Computed values

Formula  Space group  Theory  Average volume per atom [Å^3/atom]  experimental value
InAgTe2  P-4m2  r2SCAN+rVV10  33.4  InAgTe2 (I-42d): volume = 33.02 Å³/atom (diffraction)